Computed values

yttrium molybdenum oxide (Y₂Mo₄O₁₅) (space group No. 14)
functional: r2SCAN+D4
calculated E_g: 3.77 eV
measured: optical gap = 3.5 eV (roughly, from a Tauc plot for an indirect gap, at an unstated temperature, by diffuse reflectance, on a powder)

thortveitite-type manganese pyrophosphate
functional: HSE06 hybrid DFT
calculated E_g: 5.40 eV

CsCl-type cesium bromide (space group No. 221)
functional: HSE06+D3
calculated E_g: 5.86 eV
measured: band gap = 7.3 eV

orthorhombic Ag₈SnSe₆
functional: PBE0
remark: it relaxed far from the starting structure
calculated E_g: 1.34 eV
measured: optical gap = 0.83 eV (β', 295 K, absorption edge)

defect chalcopyrite mercury gallium selenide (space group No. 82)
functional: r2SCANh
calculated E_g: 1.94 eV
measured: band gap = 1.95 eV

europium magnesium antimonide (EuMg₂Sb₂) (space group No. 164), cell and ions relaxed in r2SCAN+rVV10
functional: B3LYP
calculated E_g: 1.57 eV

Li2In2GeS6 (space group Cc), on the r2SCAN structure
functional: LC-ωPBE
calculated E_g: 8.08 eV
measured: band gap = 3.45 eV

orthorhombic CsPbBr3 (space group Pnma), on the r2SCAN+rVV10 structure
functional: HISS
calculated E_g: 2.85 eV

2MC-Sb₅O₇I
functional: HSEsol
calculated E_g: 3.55 eV
measured: optical gap = 3.3 eV (2MC, single crystal, 298 K, optical absorption edge)

tetragonal zinc phosphide, r2SCAN-optimized structure
functional: B3LYP
calculated E_g: 1.42 eV
measured: band gap = 1.5 eV (tetragonal, direct)

Ba₆Al₄(B₆O₁₃)(B₆O₁₄)(BO₃)₂ (space group No. 2), r2SCAN-optimized structure
functional: DD-RSH-CAM with spin-orbit coupling
calculated E_g: 8.74 eV

Rb₅Li₆B₁₁O₂₂ (space group No. 5), r2SCAN-optimized structure
functional: G₀W₀@r2SCAN
calculated E_g: 7.75 eV

rock-salt rubidium fluoride
functional: vdW-DF3-opt2
calculated E_g: 5.56 eV
measured: band gap = 10.3 eV (rock salt, mostly low-temperature values)

layered cesium antimony iodide
functional: optB86b-vdW
calculated E_g: 1.34 eV
measured: band gap = 2.04 eV (2D layered, approximate)

calcite-type FeBO3 (space group R-3c), on the r2SCAN+U structure
functional: GLLB-SC
calculated E_g: 5.20 eV

B₄C (boron carbide) (space group No. 8)
functional: rVV10
calculated E_g: 3.03 eV
measured: B4C (icosahedral, R-3m): band gap = 2.0 eV

samarium bismuth tungsten oxide (SmBiW₂O₉) (space group No. 62), r2SCAN-optimized structure
functional: HISS
remark: 4f levels left out
calculated E_g: 4.99 eV

TlPbI₃ (thallium lead iodide) (space group No. 63), cell and ions relaxed in r2SCAN+rVV10
functional: an optimally tuned hybrid with spin-orbit coupling
calculated E_g: 2.51 eV
measured: band gap = 2.25 eV (single crystal)

O'3-NaNiO2 (space group C2/m)
functional: r2SCANh
calculated E_g: 1.71 eV

La2Zr2O7 (space group Fd-3m)
functional: DFT (PBEsol)
calculated E_g: 3.89 eV

antiferroelectric orthorhombic sodium niobate (space group No. 57), r2SCAN-optimized structure
functional: PBEsol-1/2
calculated E_g: 4.17 eV
measured: band gap = 3.28 eV (approximate)

zircon-type yttrium arsenate, r2SCAN-optimized structure
functional: HSE06 with spin-orbit coupling
calculated E_g: 6.11 eV

cesium silver fluoride (Cs₂AgF₄) (space group No. 64), r2SCAN-optimized structure
functional: PBEsol-1/2
calculated E_g: 0.50 eV
measured: Cs2AgF4 (phase not stated): optical gap = 2.2 eV (optical absorption)

tetragonal BiOBr (space group P4/nmm)
functional: HSE06+D3
calculated E_g: 3.01 eV
measured: band gap = 2.75 eV (indirect)